r2SCAN meta-GGA run on orthorhombic InAgCa (No. 44) finished: average volume per atom = 25 A^3/atom
r2SCAN meta-GGA run on monoclinic Hg3FrF7 (No. 12) finished: average volume per atom = 17 A^3/atom
r2SCAN meta-GGA run on Cs2K2NaReO6 (C2/m) finished: average volume per atom = 18 A^3/atom
r2SCAN meta-GGA run on fcc Nd (Fm-3m) finished: average volume per atom = 36 A^3/atom [experimental value: Nd (P63/mmc): volume 34.18 Å³/atom (diffraction)]
r²SCAN+rVV10 run on monoclinic MoTa4S10 (No. 8) finished: average volume per atom = 19 A^3/atom
r2SCAN meta-GGA run on monoclinic Cu3Pd4Sb2 (No. 12) finished: average volume per atom = 15 A^3/atom
r2SCAN meta-GGA run on tetragonal ZnAg3 (No. 123) finished: average volume per atom = 16 A^3/atom
r2SCAN meta-GGA run on Sc3CS2 (Immm) finished: average volume per atom = 16 A^3/atom